Formula & Symmetry & Case & lab value & Theory & Remark & Enthalpy of formation [eV per atom] \\
\hline
MgSc2O & R-3m & - & - & MS-PBEl & doubtful: it includes the strain energy of another functional's geometry & -1.43 \\
IrRhGe2 & Pmc21 & 1 + 1 superlattice & - & r²SCAN & - & -0.45 \\
orthorhombic AsCdPSi & I212121, no. 24 & 1 + 1 superlattice & - & HSE & - & -0.23 \\
tetragonal CoRhZr4 & P4/mmm, no. 123 & 1 + 1 superlattice & - & GGA-PBEsol & - & -0.38 \\
Sb3TeS & P2/m & 1 + 1 superlattice & - & SCAN & doubtful: it includes the strain energy of another functional's geometry & -0.04 \\
monoclinic Ag4GeS2SiTe4 & Cm, no. 8 & 1 + 1 superlattice & - & optB88-vdW & doubtful: it includes the strain energy of another functional's geometry & -0.07 \\
TaTiW2 & Pmma & 2 + 2 superlattice & - & GGA-PBEsol & - & -0.01 \\
tetragonal CMgZn & P4/nmm, no. 129 & 1 + 1 superlattice & - & RPA@r2SCAN & - & 0.31 \\
LaMn2 & Fd-3m & - & - & DFT-LDA & not the ground state & 0.36 \\
orthorhombic InNb2PdV2 & Cmm2, no. 35 & 2 + 2 superlattice & - & PET-OMAD-S (machine-learned potential) & - & -0.11 \\
tetragonal AsDy2O8V & I-4m2, no. 119 & 1 + 1 superlattice & - & GGA-PBEsol & - & -2.69 \\
tetragonal AuCu2PdSn2 & I4mm, no. 107 & 1 + 1 superlattice & - & GGA-PBEsol & - & -0.21 \\
orthorhombic HfPb2 & Cmcm, no. 63 & - & - & PET-MAD-S 1.6 (machine-learned potential) & doubtful: it relaxed to a cell whose proportions differ from the given one's by over 8% & 0.07 \\
monoclinic AlBr8Cu2In & C2, no. 5 & 2 + 2 superlattice & - & HSE & - & -0.98 \\
Mg4Y6AlZn & P2/m & 1 + 1 superlattice & - & WC & doubtful: it includes the strain energy of another functional's geometry & -0.19 \\
cubic BiRhS & P213, no. 198 & - & - & vdW-DF2 & doubtful: it includes the strain energy of another functional's geometry & -0.25 \\
FeB-type GeZr & - & - & - & PET-MAD-S 1.6 (machine-learned potential) & - & -0.88 \\
tetragonal AsAu2K & I-42d, no. 122 & - & - & HSE & doubtful & -0.35 \\
orthorhombic AgTi & Pmma, no. 51 & - & AgTi (P4/nmm): formation enthalpy = -3.199 kJ/mol (powder, direct synthesis calorimetry) & r²SCAN & - & 0.04 \\
monoclinic Ca2O6PbZr & C2/m, no. 12 & - & - & r2SCAN+rVV10 & doubtful: it includes the strain energy of another functional's geometry & -2.84 \\
trigonal Co2MoNbRu2 & P-3m1, no. 164 & 2 + 2 superlattice & - & r²SCAN & - & -0.06 \\
orthorhombic Al2GaInSb4 & P222, no. 16 & - & - & r²SCAN & - & 0.06 \\
orthorhombic CaCu4O6Pb & Pmm2, no. 25 & 1 + 1 superlattice & - & HSE & - & -0.91 \\
TiW2Mn & P4/nmm & - & - & r2SCAN-L & doubtful: it includes the strain energy of another functional's geometry & -0.09 \\